Computed values

AM05 predicts that kesterite Ag2ZnSiS4 has a formation energy of -0.46 eV/atom.
HISS predicts that Ir4As4TeSe3 (No. 146) has a calculated band gap of 2.23 eV.
DFT (PBEsol) gives Ag2Cu2TiTe4 (No. 121) ((001) plane strained biaxially by +0.75%) a volume of 25.6 Å³/atom.
hybrid DFT (HSE06) gives C49 ZrSi2 (-3% uniaxial deformation along [100]) a volume of 16.3 Å³/atom. In experiments on unstrained ZrSi2 (Cmcm), the volume is 16.79 Å³/atom (diffraction).
SevenNet-0 (machine-learned potential) predicts that MnNi2Ga (No. 123) (fixed MnIr2Ga cell) (remark: doubtful: it relaxed to a cell whose proportions differ from the given one's by over 8%; without LO-TO splitting) has a highest zone-center phonon of 194 cm-1.
MS2 predicts that SnGeSi4 (I-4m2) (-2.25% biaxial strain in the (001) plane, other dimensions held) has a calculated band gap of 0.51 eV.
BEEF-vdW predicts that Mo3Pt2Cu3 (No. 115) has a volume of 14.6 Å³/atom.
mTASK predicts that Ga4PAsSb2 (No. 25) has a hole mass (harmonic mean over directions) of 0.128 m_e.